Computed values

compound	space group	system	theory	remark	bulk elastic modulus [GPa]	measured
AlGaSb₂	P4/mmm, no. 123	-	r²SCAN	-	65	-
Ge₂SeS	P4/mmm, no. 123	-	GGA-PBE	-	61	-
HgCdSe₂	P3m1, no. 156	-	Stillinger-Weber (force field)	-	53	-
Mg	Im-3m	-	MACE-MPA-0 (machine-learned potential)	-	39	Mg (hcp, P63/mmc): bulk modulus = 35 GPa (298 K)
In₂Ga₃AlN₆	P3m1, no. 156	-	PET-OMAD-S (machine-learned potential)	-	160	-
Nb	Im-3m	-	GFN1-xTB (tight binding)	-	99	bulk modulus = 170.3 GPa (bcc)
LiCuHgI₄	P222, no. 16	-	GGA-PBEsol	-	23	-
CoVAsO₆	Cc, no. 9	-	SevenNet-l3i5 (machine-learned potential)	-	51	-
LiPt₃	Pm3̄m, no. 221	-	MACE-MPA-0 (machine-learned potential)	-	172	-
magnesium germanium nitride	P3m1, no. 156	-	PET-OMAD-S (machine-learned potential)	-	136	-
TiTaAl₆	C2/m, no. 12	-	PET-OMAD-S (machine-learned potential)	-	112	-
ZrWHf2N4	P-3m1	-	PET-OMat-S (machine-learned potential)	-	254	-
TaW2Mo2C5	P-6m2	-	GGA-PBEsol	-	372	-
SrHfO3	Pm-3m	on the lattice of SrMoO3	GGA-PBE	doubtful	265	-
Mg₂SSe	R3m, no. 160	-	PBE+D3(BJ)	-	51	-
SiPCl	Ima2, no. 46	-	PET-MAD-S 1.6+D3(BJ) (machine-learned potential)	doubtful: it relaxed to a cell whose proportions differ from the given one's by over 8%	15	-
wurtzite zinc telluride	-	-	GGA-PBEsol	-	51	ZnTe (F-43m): bulk modulus = 51 GPa
In₇P₂As₅	R3m, no. 160	-	PET-OMat-S (machine-learned potential)	-	51	-
Mg2FeB6	C2/m	-	MACE-MPA-0 (machine-learned potential)	-	188	-
TiMoN₂	P6̄, no. 174	-	PET-OMat-S (machine-learned potential)	-	267	-
osbornite (titanium(III) nitride)	-	on the lattice of GaN	r²SCAN	-	309	unstrained TiN (Fm-3m): bulk modulus = 277 GPa
TiMoAl	P3m1	-	EAM (force field)	-	77	-
MnRuPtPd	Pmmm, no. 47	-	MACE-MPA-0 (machine-learned potential)	not the ground state	199	-
HfV3C4	C2/m	-	PET-OMat-S (machine-learned potential)	-	257	-